Crystal; Symmetry; System; Functional; Result; measured
Sn4S4Te3Se; P3m1, no. 156; ultrathin sheet, 1 monolayer; PBE+D3(BJ); cleavage energy Ecl 0.39 J m⁻²; -
C1b MnPtSb; -; -; DFT-PBE; "mean density of states in a window of roughly ±0.2 eV centred on EF 0.311 states/eV per atom; average electron speed at the Fermi level 6.993 10⁵ m/s; spin polarization near the Fermi level 62.72 %; largest atomic spin magnetic moment 3.887 μB"; ordered moment = 4.02 μB (for Mn, XMCD sum rules)